First-principles data

La6InSi2 (Immm)
functional: DFT-r2SCAN
remark: the magnetic order is undecided
largest atomic moment: 0.08 μB
magnetisation: 0.03 T
size of the spin polarisation at Fermi level: 6 %
lead of parallel spins over the best other order: 2 meV per magnetic atom

CaMn8O16 (Pc)
functional: r2SCAN+U
remark: the magnetic order is undecided
largest atomic moment: 3.27 μB
magnetisation: 0.00 T
lead of parallel spins over the best other order: -1 meV per magnetic atom

MgInCrO4 (Imma)
functional: r2SCANh
largest atomic moment: 2.48 μB
magnetisation: 0.00 T
lead of parallel spins over the best other order: -8 meV per magnetic atom

Y3ReC3 (Cmcm)
functional: DFT-r2SCAN
remark: the magnetic order is undecided
largest atomic moment: 0.04 μB
magnetisation: 0.05 T
size of the spin polarisation at Fermi level: 2 %

CuPt(CN)4 (Cmcm)
functional: r2SCAN+rVV10
largest atomic moment: 0.70 μB
magnetisation: 0.00 T
lead of parallel spins over the best other order: -3 meV per magnetic atom

Mg3Ti9O20 (Cm)
functional: DFT-PBEsol
remark: the magnetic order is undecided
largest atomic moment: 0.25 μB
magnetisation: 0.03 T
size of the spin polarisation at Fermi level: 42 %
lead of parallel spins over the best other order: 1 meV per magnetic atom

tavorite-type NaFe(SO4)F
functional: r2SCAN+U
largest atomic moment: 3.40 μB
magnetisation: 0.00 T
lead of parallel spins over the best other order: -18 meV per magnetic atom

Cs3(O2)2 (Fdd2)
functional: DFT-r2SCAN
remark: the magnetic order is undecided
largest atomic moment: 0.18 μB
magnetisation: 0.07 T
size of the spin polarisation at Fermi level: 100 %
lead of parallel spins over the best other order: 0.0 meV per magnetic atom

Ba7PbCu24O32 (Fmmm)
functional: r2SCAN+U
largest atomic moment: 0.63 μB
magnetisation: 0.00 T

Ti4NiBi2 (I4/mcm)
functional: DFT-r2SCAN
largest atomic moment: 0.47 μB
magnetisation: 0.00 T
size of the spin polarisation at Fermi level: 0.00 %
lead of parallel spins over the best other order: -18 meV per magnetic atom

Cu8MgMn7O16 (P-1)
functional: r2SCAN+U
largest atomic moment: 3.44 μB
magnetisation: 0.86 T
size of the spin polarisation at Fermi level: 100 %
lead of parallel spins over the best other order: 5 meV per magnetic atom

Ca(VO)2(PO4)2 (Fdd2)
functional: r2SCAN+U
remark: the magnetic order is undecided
largest atomic moment: 0.75 μB
magnetisation: 0.14 T
lead of parallel spins over the best other order: 0.0 meV per magnetic atom
measured: ordered moment = 0.9 μB (powder, for V, 1.8 K, saturation magnetization per V)

UReB4 (Pbam)
functional: r2SCAN+rVV10
largest atomic moment: 1.33 μB
magnetisation: 0.00 T
size of the spin polarisation at Fermi level: 0.00 %
lead of parallel spins over the best other order: -31 meV per magnetic atom

CaCuAs2O7 (P2_1/c)
functional: DFT-PBEsol
largest atomic moment: 0.59 μB
magnetisation: 0.00 T
lead of parallel spins over the best other order: -30 meV per magnetic atom

FePd5As (P4/mmm)
functional: DFT-r2SCAN
largest atomic moment: 3.66 μB
magnetisation: 0.00 T
size of the spin polarisation at Fermi level: 0.00 %
lead of parallel spins over the best other order: -42 meV per magnetic atom

CaCo7B16O32 (C2)
functional: r2SCAN+U
largest atomic moment: 2.63 μB
magnetisation: 0.08 T
lead of parallel spins over the best other order: -4 meV per magnetic atom